cubic K3Sb (potassium antimonide) (#225), at 2 GPa by B3LYP → calculated E_gap 2.80 eV [measured: K3Sb (hexagonal, Na3As type, P63/mmc): band gap = 1.1 eV (n-type)]
monoclinic SnTiS2Se2 (#12), +3% uniaxial strain along [010], other dimensions held by PBE+D3(BJ) → average nearest-neighbour interatomic distance 2.540 Å, smallest first-neighbour distance of sulfur 2.475 Å, longest S–neighbour distance in the first coordination sphere 2.624 Å
Ta3Si5Ge8 (Pmm2) by DFT-PBE → calculated density 5.813 g/cm^3, average nearest-neighbour interatomic distance 2.453 Å, unit cell dimension a 3.894 Å, length of lattice vector b 7.736 Å, unit cell dimension c 11.99 Å, Ta-site bond length averaged over the 4 nearest neighbours 2.602 Å
C15 CaAl2 (Fd-3m) by AM05 → V/N 20.8 Å³ per atom [measured: volume = 21.49 Å³/atom (diffraction)]
trigonal Ga3InSe2S2 (#156), +3.6% biaxial strain in the (10-10) plane by PBE+D3(BJ) → unit cell dimension c 16.46 Å, calculated density 4.427 g/cm^3, average nearest-neighbour interatomic distance 2.454 Å, smallest first-neighbour distance of sulfur 2.382 Å, longest S–neighbour distance in the first coordination sphere 2.522 Å, lattice strain perpendicular to the (10-10) planes -1.262 %
hexagonal LuPO4 (lutetium phosphate) (#180) by DFT-PBE → calculated minimum direct band gap 5.438 eV [measured: LuPO4 (I41/amd): optical gap = 8.6 eV (host exciton creation energy)]
In3BN4 (P3m1) by DFT-PBEsol → V/N 13.1 Å³ per atom
monoclinic MnCr2S4 (manganese thiochromite) (#12), +1.2% uniaxial strain along [010] by PW91+U → largest atomic spin magnetic moment 4.349 Bohr magnetons [measured: unstrained MnCr2S4 (Fd-3m): ordered moment = 4.7 μB (powder, for Mn, 4.2 K, neutron diffraction)]
tetragonal SnGeSeTe (#123) by DFT-PBEsol (remark: doubtful: it includes the strain energy of another functional's geometry) → ΔHf -0.22 eV atom⁻¹
orthorhombic Sc2Ca2O5 (#46) by SevenNet-0 (machine-learned potential) → V/N 14.0 Å³ per atom
tetragonal Zr2ZnPbO6 (#123) by HSE06@PBE (remark: doubtful: the step to a band edge, which was taken from another method's bands, may not hold here) → calculated minimum direct band gap 1.434 eV
tetragonal Ru2NbTa (#123), -1.2% biaxial strain in the (001) plane by DFT-PBE (remark: without LO-TO splitting) → top zone-centre optical mode 198 cm^-1
tetragonal AlNi2Sb (#99) by DFT-PBEsol → density of states within about 0.2 eV of the Fermi energy 0.425 states/eV per atom, mean Fermi velocity ⟨vF⟩ 4.875 10⁵ m/s
cubic Rh3Mo (#221), on the lattice of NbRh3 by MACE-MPA-0 (machine-learned potential) → bulk modulus B 232 GPa
trigonal Cd6SeS2Te3 (#157) by DFT-r2SCAN → hole effective mass (harmonic mean over directions) 0.251 m_e
tetragonal PbLi2PAs (#99) by PBE+D3(BJ) → density of states within about 0.2 eV of the Fermi energy 0.396 states/eV per atom